First-principles data

| Compound | Space group | Functional | Remark | Result | measured |
|---|---|---|---|---|---|
| strontium mercury sulfide SrHgS2 | C2/m | HSEsol | - | calculated least direct gap 3.72 eV; density 4.90 g/cm³ | - |
| CuScSe2 | C2/m | HSE06 | - | calculated least direct gap 1.60 eV; calculated band gap with spin-orbit coupling 1.44 eV | - |
| Hf3SiO8 | I-42m | HSE06 | - | calculated least direct gap 6.60 eV | - |
| potassium lead indium oxide K2PbIn2O6 | C2/m | r²SCAN | - | calculated least direct gap 2.29 eV | - |
| strontium copper scandium sulfide SrCuScS3 | Cmcm | r²SCAN | - | calculated least direct gap 1.34 eV | - |
| rubidium ozonide (RbO3) | P2_1 | HSE06 | - | calculated least direct gap 3.39 eV | - |
| dysprosium bismuth bromide DyBiBr6 | C2 | HSE06 | 4f levels left out | calculated least direct gap 4.43 eV | - |
| strontium protactinium hafnium fluoride Sr7Pa4HfF44 | P1 | HSE06 | - | calculated least direct gap 3.93 eV | - |
| manganese tin chloride Mn2SnCl6 | P-31m | r2SCAN+U+rVV10 | - | calculated least direct gap 3.48 eV | - |
| magnesium mercury telluride MgHgTe2 | I-42d | HSE06+D3 | - | calculated least direct gap 1.77 eV; calculated band gap with spin-orbit coupling 1.48 eV; density 6.07 g/cm³; energy above competing phases 45 meV/atom | - |
| CaZrGe2O7 | C2 | HSE06 | - | calculated least direct gap 6.00 eV | - |
| MgZnO2 | Pna21 | HSE06 | - | calculated least direct gap 3.92 eV | MgZnO2 (alloy, P63mc): band gap 4.5 eV (film) |
| cesium dysprosium zinc selenide CsDyZnSe3 | Cmcm | HSE06 | 4f levels left out | calculated least direct gap 3.09 eV; calculated band gap with spin-orbit coupling 2.90 eV | - |
| Ni3V2O8 | Cmce | HSE06 | - | calculated least direct gap 3.88 eV | band gap 2.35 eV (Kagome staircase, commensurate antiferromagnetic state, single crystal, 1.6 K, optical absorption) |
| Mg2InSbO6 | R3 | HSE06 | - | calculated least direct gap 4.27 eV; calculated band gap with spin-orbit coupling 4.15 eV; density 5.67 g/cm³; energy above competing phases -3 meV/atom | Mg2InSbO6 (rhombohedral Mg3TeO6 type, R-3): density 5.43 g/cm³ (X-ray density) |
| manganese(II) titanate-I | - | r2SCANh | - | calculated least direct gap 3.15 eV; density 4.66 g/cm³; energy above competing phases -33 meV/atom | density 4.5 g/cm³ (ilmenite) |
| 2H-tungsten(IV) selenide | P6_3/mmc | HSE06 | - | calculated least direct gap 1.93 eV; calculated band gap with spin-orbit coupling 1.44 eV | smallest direct gap 1.71 eV (2H, 77 K, A exciton transition energy, exciton binding not added), band gap 1.2 eV (2H) |
| BiInO3 | Pna21 | HSE06 | - | calculated least direct gap 4.29 eV | - |
| calcium indium iodide CaInI3 | Cmcm | HSE06 | - | calculated least direct gap 3.69 eV; calculated band gap with spin-orbit coupling 3.41 eV | - |
| Ag2Al2Se3S | C2 | r²SCAN | - | calculated least direct gap 1.98 eV | - |
| MgIn2GeN4 | Pmn2_1 | HSE06 | - | calculated least direct gap 2.22 eV | - |
| MgSc2Te4 | Fd-3m | HSE06 | - | calculated least direct gap 1.13 eV | - |
| Pb2TeS | R-3m | HSE06 | - | calculated least direct gap 0.99 eV; calculated band gap with spin-orbit coupling 0.26 eV | - |
| lead orthophosphate (Pb3(PO4)2) | C2/c | HSE06 | - | calculated least direct gap 5.10 eV; calculated band gap with spin-orbit coupling 4.60 eV; density 6.65 g/cm³; energy above competing phases 12 meV/atom | density 7.45 g/cm³ |